DFT results

| compound | space group | method | remark | result | observed |
|---|---|---|---|---|---|
| zinc germanium nitride | Ima2 | vdW-DF-cx | doubtful: it includes the strain energy of another functional's geometry | E_f 0.19 eV per atom | - |
| wurtzite indium arsenide | P6₃mc | PBE | doubtful | elastic constant C44 20.00 GPa; Poisson's ratio (Hill) 0.297; H_V (empirical estimate) 3.474 GPa; polycrystalline longitudinal sound velocity 3.863 km s⁻¹; polycrystalline shear wave velocity 2.075 km s⁻¹; elastic Debye temperature θ_D 223.3 K | InAs (F-43m): Poisson's ratio 0.282 (isotropic average of measured elastic constants), Knoop hardness 380 kgf/mm² (25 g load, orientation-dependent), longitudinal speed of sound 4.2 km/s, transverse speed of sound 2.35 km/s; InAs (sphalerite, F-43m): Debye temperature 249 K (0 K) |